Computed values

* Ti4RhPd [P4/mmm]: DFT-PBEsol E_form -0.55 eV atom⁻¹
* orthorhombic VAg2 [Cmcm, #63]: DFT-HSE06 (remark: not the ground state; doubtful: the cell isn't fully relaxed) E_form 0.11 eV atom⁻¹
* orthorhombic Au2GeTe3 [Imm2, #44]: DFT-r2SCAN E_form -0.03 eV atom⁻¹
* PdNiIn2 [P4/mmm]: DFT-PBEsol E_form -0.32 eV atom⁻¹
* cubic Cs3SO4H [P-43m, #215]: DFT-PBEsol E_form -1.54 eV atom⁻¹
* hexagonal Zr4AsC2S [P-6m2, #187]: MACE-MPA-0 (machine-learned potential) E_form -1.18 eV atom⁻¹
* PtV2Si2 [P4/mbm]: DFT-PBEsol E_form -0.60 eV atom⁻¹
* tetragonal iron disilicide [I4/mcm, #140]: DFT-r2SCAN (remark: not the ground state) E_form -0.09 eV atom⁻¹; vs observed: FeSi2 (Cmce): formation enthalpy = -18.6 kcal/mol (298 K)
* cubic SnC7 [P-43m, #215]: AM05+SOC E_form 1.33 eV atom⁻¹
* tetragonal CaAlYZn [P4mm, #99]: DFT-r2SCAN E_form -0.33 eV atom⁻¹
* triclinic BeAg2HfTe3Se [P1, #1]: DFT-HSE06 E_form -0.52 eV atom⁻¹
* Sc2Ag2C [R-3m]: DFT-r2SCAN E_form -0.39 eV atom⁻¹
* Sn4Se3Te [R-3m]: PET-MAD-S 1.6 (machine-learned potential) E_form -0.38 eV atom⁻¹
* orthorhombic IrPtCu2Al4 [Cmm2, #35]: PET-OMat-S (machine-learned potential) E_form -0.64 eV atom⁻¹
* Cu2NiSn [P4/mmm]: BLYP E_form 0.15 eV atom⁻¹; vs observed: Cu2NiSn (alloy, Fm-3m): formation enthalpy = -56.39 kJ/mol (298 K, tin solution drop calorimetry)
* NbTiRuC [P-6m2]: DFT-r2SCAN E_form -0.57 eV atom⁻¹